compound	space group	system	experiment	functional	remark	calculated E_g^dir [eV]
rutile GeO2	P42/mnm	-	band gap 4.6 eV (rutile, single crystal, spectroscopic ellipsometry)	HSE06@PBE	-	3.316
ilmenite-type magnesium metasilicate	-	(0001)-oriented surface, 9.2 Å thin film	bulk MgSiO3 (enstatite, Pbca): band gap 8.8 eV (300 K, normal-incidence specular reflectance)	PBE0@PBE	-	6.360
CuPt-ordered InAlP2	R3m	(11-20) surface, 4.0 Å film	Al0.5In0.5P (alloy, F-43m): smallest direct gap 2.69 eV (film, 5 K)	PBE	-	2.149
BiSbSeTe2	C2/m	sheet, 1 layer	-	r²SCAN+D3(BJ)	-	1.180
rutile MgF2	P42/mnm	(001) surface, 6.2 Å film	bulk MgF2 (P42/mnm): band gap 12.0 eV	PBE0@PBE	-	9.141
SiO2	C2221	(110) surface, 4.3 Å film	bulk SiO2 (P42/mnm): optical gap 8.75 eV (single crystal, 290 K, optical absorption threshold)	rev-vdW-DF2	-	5.466
GeSb2Se4	R3m, No. 160	-	-	HSE06	doubtful: the step to a band edge, which was taken from another method's bands, may not hold here	0.341
GaBP2	R3m, No. 160	(11-20)-oriented surface, 7.0 Å thin film	-	optB88-vdW	-	1.109
tetragonal zirconia	-	(100)-oriented surface, 5.4 Å thin film	ZrO2 (tetragonal, P42/nmc): smallest direct gap 5.87 eV (film, nanostructure, 5 nm layers in Al2O3 nanolaminate, Al2O3 absorption subtracted, optical transmission and reflection)	PBE	-	2.651
zinc-blende copper(I) iodide	-	-	band gap 3.06 eV (sphalerite, 298 K)	HSE03	-	2.476
GeSi2N4	P2_1/m, No. 11	-	-	WC	-	3.590
In3PAs2	Imm2, No. 44	(010)-oriented surface, 19.0 Å thin film	bulk In3PAs2 (alloy, F-43m): band gap 0.7 eV (0 K, transmission edge and photoluminescence)	r²SCAN	-	1.040
WSTe	P-3m1, No. 164	isolated sheet, 2 layers thick	-	PBE+D3(BJ)	-	1.663
CaSnF2I2	P4mm, No. 99	isolated sheet, 2 layers thick	-	HSE06@PBE	-	2.836
zinc-blende GaP	F-43m	(110) surface, 9.6 Å film	bulk GaP (F-43m): smallest direct gap 2.77 eV (298 K, spectroscopic ellipsometry)	PBEsol	-	1.611
ordered ZnSe0.5Te0.5	R3m, No. 160	(11-20)-oriented surface, 8.3 Å thin film	bulk ZnSe0.5Te0.5 (alloy, F-43m): band gap 2.3 eV	HSE06@PBE	-	2.616
Li3AgCl3Br	I4mm, No. 107	(100)-oriented surface, 5.2 Å thin film	-	HSE06@PBE	-	5.137
ordered Sb2S1.5Te1.5	C2/m, No. 12	(010)-oriented surface, 4.1 Å thin film	-	PBEsol	-	1.321
HfSSe	Cm, No. 8	isolated sheet, 1 ML	-	PBE0@PBE	-	2.596
CsMgCl3 (cesium magnesium chloride)	P6_3/mmc, No. 194	(10-10)-oriented surface, 18.7 Å thin film	bulk CsMgCl3 (P63/mmc): band gap 8.5 eV	PBEsol	-	5.165
TlBS3	P2_1/c, No. 14	(010)-oriented surface, 5.9 Å thin film	-	HSE06@PBE	-	3.387
AgInTe2 (silver indium telluride)	I-42d, No. 122	(110)-oriented surface, 4.5 Å thin film	bulk AgInTe2 (I-42d): smallest direct gap 1.12 eV (300 K, absorption)	HSE06@PBE	-	2.370
Mg3SSe2	I-4m2	-	-	HSE06@PBE	-	3.739
ordered Ba0.5Sr0.5O	P4/mmm, No. 123	(110)-oriented surface, 13.6 Å thin film	-	HSE06@PBE	-	3.269